Calculated properties

When manganese(III) metaphosphate [P2₁2₁2₁, No. 19] is calculated with r2SCAN+U, the mean net atomic charge of Mn from Bader analysis is 2.01 e, the mean net atomic charge of P from Bader analysis is 3.89 e and the mean net atomic charge of O from Bader analysis is -1.52 e.
When SrNi₆Ge₄ [P6̄m2, No. 187] is calculated with r2SCAN, the Ni 3d orbital occupancy per atom is 8.9, the occupied Ni 3d band center relative to the Fermi level is -2.11 eV, the Ge 4s orbital occupancy per atom is 1.5, the occupied Ge 4s band center relative to the Fermi level is -9.35 eV, the Ge 4p orbital occupancy per atom is 3.1 and the occupied Ge 4p band center relative to the Fermi level is -3.96 eV.
When NdMnSi₂ [Cmcm, No. 63] is calculated with r2SCAN, the total mag. moment w/o 4f contribution is 0.00 μB per formula unit.
When C₁₉H₁₆BrNO [P2₁, No. 4] is calculated with r2SCAN+rVV10 shifted to the HSE06 gap, the refractive index extrapolated to infinite wavelength is 1.81, the electronic part of the relative permittivity (εel) is 3.28, the n at 589 nm is 1.87, the zero-frequency electronic birefringence Δn(0) is 0.126, the birefringence at 589 nm is 0.138 and the Abbe number Vd is 18.
When CuPSe₂ [Pnma, No. 62] is calculated with r2SCAN, the interband ε2 averaged over 800–2500 nm is 5.5.
We ran r2SCAN on PtAsP [P2₁/c, No. 14] and found that its volume per atom is 17 Å³/atom.
When NdMnO4 [I41/amd] is calculated with r2SCAN+U, the separation of the two highest valence bands in the VBM spin channel is 0.05 eV.
When (NO₂)BiF₆ [Cmmm, No. 65] is calculated with r2SCAN, the r²SCAN energy gap without spin-orbit interaction is 3.62 eV.
We ran r2SCAN on La₂Ir₄Ge₃Sb [P4̄m2, No. 115] and found that its density of states at the Fermi energy including spin-orbit interaction is 0.36 per eV per atom.
When Cu₂CdSiSe₄ [Pmn2₁, No. 31] is calculated with r2SCAN with spin–orbit coupling, the valence-band spin splitting is 0.00 meV, the conduction-band spin splitting is 0.00 meV and the spin-splitting strength α in the conduction band is 0.08 eV Å.
We ran r2SCAN with spin–orbit coupling on Na₂SrAsH [P4/mmm, No. 123] and found that its valence-band spin splitting is 0.00 meV, its VB spin-splitting coefficient α is 0.00 eV Å, its conduction-band spin splitting is 0.00 meV and its spin-splitting strength α in the conduction band is 0.00 eV Å.
When Sr3P2F [C2/c] is calculated with HSE06, the calculated minimum vertical gap between the valence and conduction bands is 2.22 eV and the calculated band gap with SOC is 2.08 eV.
When CsAt₂F [P4/mmm, No. 123] is calculated with r2SCAN+rVV10, the volume per atom is 39 Å³/atom.
When ScMnPdPt [Pmmm, No. 47] is calculated with r2SCAN, the nearest-neighbour bond length d(Mn–Pt) is 2.77 angstrom and the nearest-neighbour bond length d(Sc–Pd) is 2.77 angstrom.
We ran HSE06 on FeH₂Br₅ [P2₁/m, No. 11] and found that its maximum absolute site-projected moment within Fe spheres is 3.86 μ_B and its maximum absolute site-projected moment within Br spheres is 0.18 μ_B.
In experiments on TaO2F (Pm-3m), the optical gap is 4.1 eV (powder, diffuse reflectance). In experiments on TaO2F (perovskite-type with empty A site, Pm-3m), the band gap is 4.1 eV (powder, diffuse reflectance). We ran HSE06 on tantalum dioxyfluoride [Imma, No. 74] and found that its calculated minimum vertical gap between the valence and conduction bands is 4.09 eV, its calculated band gap with SOC is 3.97 eV and its calculated spin-orbit-corrected direct band-gap energy is 3.97 eV.
When K₃Zn₂Cl₂F₅ [I4/mmm, No. 139] is calculated with r2SCAN, the K 3p orbital occupancy per atom is 6.0, the band center ε_3p − E_VBM of occupied K states is -10.60 eV, the Zn 3d orbital occupancy per atom is 10, the band center ε_3d − E_VBM of occupied Zn states is -3.66 eV, the Cl 3p orbital occupancy per atom is 5.7 and the band center ε_3p − E_VBM of occupied Cl states is -0.85 eV.
We ran r2SCAN on Ni₃RhGe₄ [Pm, No. 6] and found that its volume per atom is 14 Å³/atom.
We ran r2SCAN on SrEuCu₂S₂F₂ [P4mm, No. 99] and found that its volume magnetization μ0M is 0.62 T.
We ran r2SCAN on Nb₄NiInC₂ [P6̄m2, No. 187] and found that its C_abs/V of a small sphere in water (400–700 nm) is 11 μm²/μm³ and its C_abs/V of a small sphere in water (700–1350 nm) is 3.9 μm²/μm³.
When Sr₂Ni₃PdGe₄ [P4̄m2, No. 115] is calculated with r2SCAN, the average volume of strontium atoms by Bader partitioning is 17.2 Å³, the average volume of nickel atoms by Bader partitioning is 15.7 Å³, the average volume of palladium atoms by Bader partitioning is 19.9 Å³ and the average volume of germanium atoms by Bader partitioning is 19.2 Å³.
When MnRh₂Ir₈ [C2/m, No. 12] is calculated with r2SCAN, the electric field gradient Vzz at Mn is 0.25 ×10²¹ V/m², the Mn quadrupolar asymmetry parameter ηQ is 0.82, the absolute value of eQV_zz/h at the manganese nucleus is 1.99 MHz, the highest pure quadrupole resonance frequency of manganese is 0.543 MHz, the electric field gradient Vzz at Rh is -0.37 ×10²¹ V/m² and the Rh quadrupolar asymmetry parameter ηQ is 0.50.
When RbCeCu₂P₂ [P3̄m1, No. 164] is calculated with r2SCAN, the Rb 4p orbital occupancy per atom is 6.0, the occupied Rb 4p band center relative to the Fermi level is -12.53 eV, the Ce 5d orbital occupancy per atom is 2.2, the Ce 4f orbital occupancy per atom is 1.1, the occupied Ce 4f band center relative to the Fermi level is -0.40 eV and the Cu 3d orbital occupancy per atom is 9.7.
When Y₂IrZn [Amm2, No. 38] is calculated with r2SCAN, the L* is 77, the CIE 1976 a* coordinate is -1, the CIELAB yellow-blue coordinate b* is 1 and the C*ab is 1.
When Ba₃Sr₃Sb₄As₂ [P6̄2m, No. 189] is calculated with r2SCAN+rVV10, the bulk/shear modulus ratio is 1.84, the longitudinal sound velocity is 3.57 km s⁻¹, the shear wave velocity is 2.00 km s⁻¹, the mean acoustic wave velocity is 2.23 km s⁻¹, the Debye temperature is 198 K and the theoretical minimum κL is 0.38 W m⁻¹ K⁻¹.
When Ba₄Zn₂Ga [R3̄m, No. 166] is calculated with r2SCAN, the nearest-neighbour bond length d(Ba–Ga) is 3.44 angstrom and the nearest-neighbour bond length d(Ba–Zn) is 3.45 angstrom.
When antiperovskite Sr₃PN [Pm3̄m, No. 221] is calculated with r2SCAN+rVV10, the G is 44.2 GPa, the Young's modulus is 105 GPa, the Poisson's ratio σ is 0.18, the mass density is 4.02 g/cm^3, the bulk modulus of elasticity is 55.4 GPa and the A^U is 0.23.
We ran r2SCAN on La₂MgPd₄Al₃ [P4̄m2, No. 115] and found that its interband contribution to ε2 at 0.5 eV is 100, its interband contribution to ε2 at 0.75 eV is 52, its interband contribution to ε2 at 1 eV is 30, its interband contribution to ε2 at 1.25 eV is 22, its interband contribution to ε2 at 1.5 eV is 16 and its interband contribution to ε2 at 2 eV is 11.
When Y4HfIr5 [P4/mmm] is calculated with r2SCAN, the real dielectric function ε1(633 nm) is -6.4 and the absorptive part ε2 of the complex permittivity for 633 nm light is 12.
When BaSr₂LaSe₄ [P2/m, No. 10] is calculated with r2SCAN+rVV10, the T_vis of a 10 nm film is 93 %, the spectral extent of optical hyperbolicity is 0.00 eV and the interband ε2 averaged over 800–2500 nm is 1.1.
We ran r2SCAN+rVV10 on C₁₄H₁₀IN [Cc, No. 9] and found that its C 2p orbital occupancy per atom is 2.8, its band center ε_2p − E_VBM of occupied C states is -4.86 eV, its H 1s orbital occupancy per atom is 0.7, its band center ε_1s − E_VBM of occupied H states is -6.04 eV, its N 2p orbital occupancy per atom is 3.3 and its band center ε_2p − E_VBM of occupied N states is -6.31 eV.
Measurements on LaN (Fm-3m) find a cohesive energy of 6.27 eV per atom (six-coordinate structure). Measurements on LaN (cubic, Fm-3m) find a density of 6.73 g/cm³ (298 K). We ran r2SCAN on zinc blende lanthanum nitride and found that its energy above hull (E_hull) is 93 meV per atom, its cohesive energy of the solid is 5.80 eV atom⁻¹ and its mass density is 5.77 g/cm^3.